{"compound": "W4ReMo3Sn4", "space_group": "No. 38", "system": "+0.75% (100) biaxial strain", "method": "hybrid DFT (HSE06)", "computed E_gap [eV]": 0.0}
{"compound": "C22H12N2O2S", "space_group": "No. 2", "system": "at p = 1 GPa", "method": "rVV10", "computed E_gap [eV]": 0.8}
{"compound": "W2Ru5Ni", "space_group": "No. 38", "method": "HSEsol+SOC", "computed E_gap [eV]": 0.0}
{"compound": "InGaAlSb3", "space_group": "No. 156", "method": "WC", "computed E_gap [eV]": 0.0}
{"compound": "Ag2Cu2Al", "space_group": "No. 44", "system": "ε_[100] = -3%, uniaxial", "method": "DFT-PBEsol", "computed E_gap [eV]": 0.0}
{"compound": "monoclinic benzene (C6H6)", "space_group": "P21/c", "system": "at 4 GPa", "method": "DFT (LDA)", "computed E_gap [eV]": 3.6}
{"compound": "Bi2InO4F", "space_group": "No. 12", "system": "-0.8% (001) biaxial strain", "method": "DFT (LDA)", "computed E_gap [eV]": 2.2}
{"compound": "Na2ZnSnCl6", "space_group": "R3", "system": "on the lattice of Na2CdSnCl6", "method": "hybrid DFT (HSE06)", "computed E_gap [eV]": 3.7}
{"compound": "NiIr2Se4", "space_group": "No. 12", "method": "DFT (r2SCAN)", "computed E_gap [eV]": 0.0}
{"compound": "CoRh", "space_group": "No. 164", "method": "TASK", "computed E_gap [eV]": 0.0}
{"compound": "Au6CdBi", "space_group": "No. 25", "method": "DFT (r2SCAN)", "computed E_gap [eV]": 0.0}
{"compound": "Al3BN3Sb", "space_group": "Amm2", "method": "hybrid DFT (HSE06)", "computed E_gap [eV]": 0.0}
{"compound": "YZnSbO", "space_group": "No. 129", "method": "DFT (r2SCAN)", "computed E_gap [eV]": 0.5}
{"compound": "MnFeSn", "space_group": "Pnma", "system": "-1.2% biaxial strain in the (001) plane", "method": "DFT (r2SCAN)", "computed E_gap [eV]": 0.0}
{"compound": "H2Ca2O3", "space_group": "No. 164", "system": "ε_[11-20] = -0.8%, uniaxial", "method": "ωB97X", "computed E_gap [eV]": 10.4}
{"compound": "Cd2TaN3", "space_group": "No. 12", "system": "ε_[100] = +2.4%, uniaxial", "method": "DFT (r2SCAN)", "computed E_gap [eV]": 1.5}
{"compound": "ordered Sc0.75Al0.25N", "space_group": "No. 10", "method": "DFT-PBEsol", "remark": "doubtful: the gap is so narrow that the bands may be crossed or inverted", "computed E_gap [eV]": 0.1}
{"compound": "Mn2Fe5Zn", "space_group": "I4/mmm", "method": "HSE12", "remark": "doubtful: it relaxed to a cell whose proportions differ from the given one's by over 8%", "computed E_gap [eV]": 0.0}
{"compound": "Cu3NbS4", "space_group": "No. 215", "system": "lattice parameters set to Cu3VS4 values", "method": "GW (G0W0 from HSE06)", "computed E_gap [eV]": 2.8}
{"compound": "CdScPS", "space_group": "No. 160", "method": "B3LYP", "computed E_gap [eV]": 3.1}
{"compound": "In4Te3", "space_group": "No. 58", "method": "M06-SX", "computed E_gap [eV]": 0.7, "experiment": "band gap 0.48 eV (In4Se3 type, orthorhombic, direct)"}
{"compound": "ramsdellite TiO2", "space_group": "Pnma", "system": "+2% biaxial strain in the (100) plane", "method": "QSGW", "computed E_gap [eV]": 5.0, "experiment": "unstrained TiO2 (anatase, I41/amd): band gap 3.2 eV"}
{"compound": "ordered Mg0.25Cd0.75S0.75Se0.25", "space_group": "No. 47", "system": "-0.75% (100) biaxial strain", "method": "hybrid DFT (HSE06)", "computed E_gap [eV]": 0.9}
{"compound": "C2H4O2SSe", "space_group": "No. 7", "method": "r2SCAN+D3(BJ)", "computed E_gap [eV]": 3.3}
{"compound": "HgGaBr4", "space_group": "No. 2", "system": "+4.5% (001) biaxial strain", "method": "r2SCAN+D3(BJ)", "computed E_gap [eV]": 2.8}
{"compound": "ordered BCl1.5I1.5", "space_group": "No. 174", "system": "at p = 1 GPa", "method": "mBEEF", "computed E_gap [eV]": 3.0}
{"compound": "Ge4SSe2Te", "space_group": "Pm", "system": "+1.5% shear strain between [010] and [100]", "method": "DFT (LDA)", "computed E_gap [eV]": 0.5}
{"compound": "NbV2W9", "space_group": "No. 71", "system": "applied [010]–[001] shear of +3.6%", "method": "hybrid DFT (HSE06)", "computed E_gap [eV]": 0.0}
{"compound": "UCuSn", "space_group": "No. 194", "system": "+2% (0001) biaxial strain", "method": "hybrid DFT (HSE06)", "computed E_gap [eV]": 0.0, "experiment": "unstrained UCuSn (CaIn2 type, P63/mmc): band gap 0 eV (a metal, no gap)"}
{"compound": "HfSn4S8Se2", "space_group": "No. 156", "method": "GW (G0W0 from HSE06)", "computed E_gap [eV]": 1.7}
{"compound": "B20 CoGe", "space_group": "P213", "system": "-3.6% biaxial strain in the (001) plane", "method": "DFT-PBEsol", "computed E_gap [eV]": 0.0, "experiment": "unstrained CoGe (P213): band gap 0 eV (metallic, no gap)"}
{"compound": "Ca2MgNi4Al3", "space_group": "No. 115", "system": "under uniaxial strain of +1.6% in the [001] direction, other dimensions fixed", "method": "v2-sregTM", "computed E_gap [eV]": 0.0}